First-principles data

crystal & space group & case & method & remark & result & measured \\
\hline
Cs4Sn3PbBr12 & Im-3m & - & r2SCAN meta-GGA & - & heat of formation -1.50 eV atom⁻¹ & - \\
Ag & - & (0001)-oriented film, approximately 7 Å thick, with Au on the outermost Ag sites & DFT (PBEsol) & - & average DOS within approximately ±0.2 eV of the Fermi level 0.300 states/eV per atom & - \\
rocksalt TiN & Fm-3m, No. 225 & Sn$_{\mathrm{Ti}}$, substituted fraction x = 1/16 & DFT-LDA & - & average DOS within approximately ±0.4 eV of the Fermi level 0.385 states/eV per atom & - \\
W$_{2}$S$_{3}$Se & Pm, No. 6 & ultrathin sheet, 2-layer stack & DFT (PBE) & doubtful & electron affinity χ 3.52 eV & - \\
HfZrCN & R3m, No. 160 & W$_{\mathrm{Zr}}$, substituted fraction x = 1/7 & r2SCAN meta-GGA & - & average DOS within approximately ±0.4 eV of the Fermi level 0.220 states/eV per atom & - \\
MnCoSi(100) slab & Pnma, No. 62 & 11.2 Å thick & BLYP & doubtful: it includes the strain energy of another functional's geometry & γ$_{surf}$ 1.81 J/m^2 & - \\
Si4C3Sn & P3m1 & - & DFT (PBE) & - & average DOS within approximately ±0.4 eV of the Fermi level 0.274 states/eV per atom & - \\
WMoS$_{2}$Se$_{2}$ & Cm, No. 8 & ultrathin sheet, 2-layer stack & HSE06@PBE & - & theoretical electronic band gap 1.76 eV & WMoS2Se2 (alloy, P63/mmc): optical gap = 1.74 eV (nanostructure, UV-Vis absorbance) \\
CoCl$_{2}$ & - & ultrathin sheet & PW91 & - & electron affinity χ 5.88 eV & - \\
GeSSe & P3m1, No. 156 & ultrathin sheet, 3-layer stack & PET-OMat-S+D3(BJ) (machine-learned potential) & - & cleavage energy E$_{cl}$ 0.34 J/m^2 & - \\
Sr$_{2}$H$_{3}$I & P-3m1, No. 164 & S$_{\mathrm{I}}$, substituted fraction x = 1/4 & DFT (PBE) & doubtful & substitutional energy 1.02 eV & - \\
In$_{3}$PAs$_{2}$(010) slab & Imm2, No. 44 & 12.8 Å thick & DFT (PBEsol) & - & electron affinity χ 4.20 eV & - \\